| Compound | Symmetry | Case | Theory | Remark | Result | experimental value |
|---|---|---|---|---|---|---|
| GeBi$_{2}$SeTe$_{3}$ | Imm2 | - | DFT (LDA) | - | density 7.367 g/cm³; ⟨d$_{NN}$⟩ 2.810 angstrom; lattice constant a 5.947 angstrom; cell length b 6.056 angstrom; unit cell dimension c 11.92 angstrom; average of the 6 shortest interatomic distances from the Bi site 3.039 angstrom | - |
| Sn2SSeTe2 | P3m1 | - | r2SCAN+rVV10 | - | density 5.924 g/cm³; ⟨d$_{NN}$⟩ 2.822 angstrom; lattice constant a 3.924 angstrom; unit cell dimension c 12.69 angstrom; average of the 6 shortest interatomic distances from the Sn site 2.990 angstrom | - |
| SnGeCO | P3m1 | - | PBE+D3(BJ) | - | density 6.152 g/cm³; ⟨d$_{NN}$⟩ 2.033 angstrom; lattice constant a 3.241 angstrom | - |
| ordered Cs$_{0.5}$Rb$_{0.5}$ | P4/mmm | - | DFT-PBE | - | density 1.781 g/cm³; ⟨d$_{NN}$⟩ 5.109 angstrom; shortest bond length from Cs to its first coordination sphere 5.109 angstrom | - |
| NbSn$_{3}$S$_{8}$ | R$\bar{3}$m | - | DFT-PBE | - | density 4.034 g/cm³; ⟨d$_{NN}$⟩ 2.546 angstrom; lattice constant a 7.491 angstrom; unit cell dimension c 17.93 angstrom; average of the 6 shortest interatomic distances from the Nb site 2.495 angstrom | - |
| LuCdGe | P6$_{3}$mc | - | DFT-PBE | - | density 9.252 g/cm³; ⟨d$_{NN}$⟩ 2.876 angstrom; lattice constant a 4.726 angstrom; unit cell dimension c 6.682 angstrom; average of the 7 shortest interatomic distances from the Cd site 2.987 angstrom | - |
| GeZrO$_{3}$ | Pm$\bar{3}$m | - | DFT-PBEsol | - | density 5.182 g/cm³; ⟨d$_{NN}$⟩ 2.209 angstrom; lattice constant a 4.079 angstrom; average of the 12 shortest interatomic distances from the Ge site 2.885 angstrom | - |
| Mo | I4/mmm | - | DFT-PBE | - | density 9.873 g/cm³; ⟨d$_{NN}$⟩ 2.637 angstrom; lattice constant a 2.637 angstrom; unit cell dimension c 4.642 angstrom; average of the 12 shortest interatomic distances from the Mo site 2.864 angstrom | Mo (Im-3m): density = 10.22 g/cm³ (at STP) |
| ordered Ga$_{1.5}$In$_{0.5}$O$_{3}$ | R3 | - | DFT-PBEsol | - | density 6.686 g/cm³; ⟨d$_{NN}$⟩ 1.956 angstrom; lattice constant a 5.136 angstrom; unit cell dimension c 13.70 angstrom; average of the 6 shortest interatomic distances from the In site 2.178 angstrom | - |
| ferroelectric orthorhombic ZrO$_{2}$ | - | - | DFT-PBEsol | - | density 6.080 g/cm³; ⟨d$_{NN}$⟩ 2.066 angstrom; lattice constant a 5.257 angstrom; cell length b 5.050 angstrom; unit cell dimension c 5.071 angstrom; average of the 7 shortest interatomic distances from the Zr site 2.155 angstrom | a = 5.26, b = 5.068, c = 5.077 Å (diffraction, on the paper's own axes); ZrO2 (phase not stated): density = 6.1 g/cm³ (ceramic, approximate value) |
| Sr$_{2}$Zr$_{2}$Se$_{3}$Te$_{3}$ | Amm2 | - | rev-vdW-DF2 | - | density 5.322 g/cm³; ⟨d$_{NN}$⟩ 2.878 angstrom; lattice constant a 6.438 angstrom; cell length b 7.125 angstrom; unit cell dimension c 13.29 angstrom; average of the 2 shortest interatomic distances from the Sr site 3.371 angstrom | - |
| AlSb | Pa$\bar{3}$ | - | DFT-PBEsol | - | density 4.676 g/cm³; ⟨d$_{NN}$⟩ 2.645 angstrom; lattice constant a 7.504 angstrom; shortest Al nearest-neighbor distance 2.645 angstrom | AlSb (cubic, F-43m): density = 4.26 g/cm³ (298 K) |
| CuPtS$_{2}$ | P$\bar{3}$m1 | - | DFT-PBEsol | - | density 8.646 g/cm³; ⟨d$_{NN}$⟩ 2.490 angstrom; lattice constant a 3.678 angstrom; unit cell dimension c 5.291 angstrom; average of the 8 shortest interatomic distances from the Cu site 2.556 angstrom | - |
| CdHg5S6 | C2 | - | DFT-PBE | - | density 6.950 g/cm³; ⟨d$_{NN}$⟩ 2.410 angstrom; lattice constant a 20.19 angstrom; cell length b 4.534 angstrom; unit cell dimension c 7.095 angstrom; conventional-cell β 105.8 deg | - |
| fluorite-type HgF$_{2}$ | - | - | DFT-PBE | - | density 8.856 g/cm³; ⟨d$_{NN}$⟩ 2.440 angstrom; lattice constant a 5.635 angstrom; average of the 8 shortest interatomic distances from the Hg site 2.440 angstrom | a = 5.54 Å (fluorite type) |
| GeZrO$_{4}$ | Pmn2$_{1}$ | - | DFT (r2SCAN) | - | density 5.677 g/cm³; ⟨d$_{NN}$⟩ 1.941 angstrom; lattice constant a 3.096 angstrom; cell length b 9.329 angstrom; unit cell dimension c 4.615 angstrom; average of the 6 shortest interatomic distances from the Ge site 1.935 angstrom | - |
| FeIr$_{3}$PtNi$_{3}$ | P$\bar{4}$m2 | - | DFT-PBEsol | - | density 16.64 g/cm³; ⟨d$_{NN}$⟩ 2.545 angstrom; lattice constant a 3.719 angstrom; unit cell dimension c 7.243 angstrom; average of the 12 shortest interatomic distances from the Ir site 2.625 angstrom | - |
| MnNbGa2 | Pmn21 | - | DFT-PBEsol | not the ground state | density 8.210 g/cm³; ⟨d$_{NN}$⟩ 2.617 angstrom; lattice constant a 4.223 angstrom; cell length b 5.168 angstrom; unit cell dimension c 5.326 angstrom; mean first-shell distance at the Ga site 2.811 angstrom | - |
| anti-CdI2-type Ag$_{2}$O | - | - | DFT (LDA) | - | density 9.748 g/cm³; ⟨d$_{NN}$⟩ 2.269 angstrom; lattice constant a 3.039 angstrom; unit cell dimension c 4.934 angstrom; average of the 6 shortest interatomic distances from the O site 2.269 angstrom | a = 3.072, c = 4.941 Å (CdI2 type, phase obtained at high temperature and pressure); Ag2O (Pn-3m): density = 7.14 g/cm³ (298 K) |
| Sc$_{2}$GaAlN$_{4}$ | P3m1 | - | DFT-PBEsol | - | density 4.020 g/cm³; ⟨d$_{NN}$⟩ 1.973 angstrom; lattice constant a 3.317 angstrom; unit cell dimension c 21.04 angstrom; average of the 4 shortest interatomic distances from the Sc site 2.053 angstrom | - |
| Ti$_{3}$Pt$_{3}$Ga$_{2}$B | Amm2 | - | DFT-PBEsol | - | density 11.46 g/cm³; ⟨d$_{NN}$⟩ 2.433 angstrom; lattice constant a 3.292 angstrom; unit cell dimension c 6.769 angstrom; mean first-shell distance at the Pt site 2.593 angstrom | - |
| SiGe | P63/mmc | - | DFT-PBEsol | - | density 4.755 g/cm³; ⟨d$_{NN}$⟩ 2.601 angstrom; lattice constant a 3.723 angstrom; unit cell dimension c 5.862 angstrom; shortest Si nearest-neighbor distance 2.601 angstrom | - |
| TiRu$_{2}$Al | P4/mmm | - | DFT-PBE | - | density 8.149 g/cm³; ⟨d$_{NN}$⟩ 2.631 angstrom; lattice constant a 3.052 angstrom; unit cell dimension c 6.058 angstrom; average of the 8 shortest interatomic distances from the Ti site 2.648 angstrom | - |
| ordered Hf$_{0.5}$Zr$_{0.5}$O$_{2}$ | P2$_{1}$ | - | DFT-PBEsol | - | density 8.307 g/cm³; ⟨d$_{NN}$⟩ 2.064 angstrom; lattice constant a 5.035 angstrom; cell length b 5.056 angstrom; unit cell dimension c 5.241 angstrom; conventional-cell β 90.02 deg | - |
| Hf$_{2}$Ti$_{2}$MoN$_{5}$ | R3m | - | DFT-PBE | - | density 9.730 g/cm³; ⟨d$_{NN}$⟩ 2.182 angstrom; lattice constant a 3.104 angstrom; unit cell dimension c 37.97 angstrom; average of the 6 shortest interatomic distances from the Mo site 2.203 angstrom | - |
| Sb$_{2}$Se | P4/nmm | - | PBE+D3(BJ) | - | density 7.037 g/cm³; ⟨d$_{NN}$⟩ 2.936 angstrom; lattice constant a 3.596 angstrom; unit cell dimension c 11.77 angstrom; mean first-shell distance at the Sb site 3.417 angstrom | - |
| Sr2SbNbO6 | Amm2 | - | DFT-PBEsol | - | density 5.475 g/cm³; ⟨d$_{NN}$⟩ 2.058 angstrom; lattice constant a 5.840 angstrom; cell length b 4.016 angstrom; unit cell dimension c 12.57 angstrom; average of the 5 shortest interatomic distances from the Sr site 2.619 angstrom | - |
| Cs$_{2}$PbSe$_{3}$ | C2/m | under 3 GPa pressure | DFT-PBEsol | - | density 5.957 g/cm³; ⟨d$_{NN}$⟩ 2.853 angstrom; shortest bond length from Pb to its first coordination sphere 2.566 angstrom; longest Pb bond length in the first coordination shell 2.711 angstrom; ΔV/V -17.91 % | - |
| V$_{2}$SnPbH$_{2}$ | Pmm2 | - | DFT-PBEsol | - | density 9.185 g/cm³; ⟨d$_{NN}$⟩ 2.180 angstrom; lattice constant a 3.245 angstrom; cell length b 4.259 angstrom; unit cell dimension c 5.623 angstrom; average of the 12 shortest interatomic distances from the Pb site 2.844 angstrom | - |
| ordered Hf$_{0.5}$Ti$_{0.5}$O$_{2}$ | Pmma | 0% unlike-species pairs, Pmma ordering | DFT-PBEsol | - | density 4.347 g/cm³; ⟨d$_{NN}$⟩ 1.884 angstrom; lattice constant a 3.883 angstrom; cell length b 6.219 angstrom; unit cell dimension c 9.186 angstrom | Hf0.5Ti0.5O2 (Pbcn): density = 7.21 g/cm³ |
| ordered InP$_{0.5}$As$_{0.5}$ | P3m1 | - | DFT-PBEsol | - | density 5.201 g/cm³; ⟨d$_{NN}$⟩ 2.572 angstrom; lattice constant a 4.222 angstrom; unit cell dimension c 6.941 angstrom; average of the 4 shortest interatomic distances from the As site 2.617 angstrom | - |
| ordered Ta$_{0.5}$Nb$_{0.5}$P | Pmm2 | - | DFT-PBEsol | - | density 8.974 g/cm³; ⟨d$_{NN}$⟩ 2.520 angstrom; lattice constant a 3.287 angstrom; cell length b 3.318 angstrom; unit cell dimension c 5.697 angstrom; average of the 6 shortest interatomic distances from the P site 2.521 angstrom | - |